cubic Nb6InPt (Pm-3), 1/1 superlattice
functional: rSCAN
mean density of states in a window of roughly ±0.4 eV centred on EF: 1.107 states/eV per atom

AlAg (Pbcm), 2 + 2 superlattice
functional: GGA-PBEsol
volume: 16.2 Å3/atom
measured: AlAg (R-3m): volume 17.18 Å³/atom (diffraction)

rhombohedral Hf3Zr3C2N2 (R32), 1/1 superlattice
functional: MACE-MPA-0 (machine-learned potential)
compression modulus: 210 GPa

tetragonal Ga6As4BiSb (P-4m2), 1/1 superlattice
functional: WC
remark: doubtful: it includes the strain energy of another functional's geometry
formation energy: -0.17 eV per atom